Calculated properties

MACE-MPA-0 (machine-learned potential) gives Li2MgCdSb2 (space group P-4m2) a cell volume per atom of 24.6 Å³ per atom.
HSE12s gives tetragonal AgCuZnGeTe4 (space group I-4) (biaxially strained by +1.5% in the (001) plane) an energy difference ΔE with respect to the unstrained lattice of 2.351 meV atom⁻¹ and a mean biaxial stress (tension positive) of 0.845 GPa.
PBE0-1/3 predicts that tetragonal digallium pentatelluride (space group I4/m) has a calculated min. direct gap of 2.818 eV. When Ga2Te5 (I4/m) is measured, the smallest direct gap is 1.36 eV (film, optical absorption corrected for scattering).
hybrid DFT (HSE06) predicts that monoclinic In3AlSbAs3 (space group Pm) has a formation enthalpy of -0.36 eV per atom.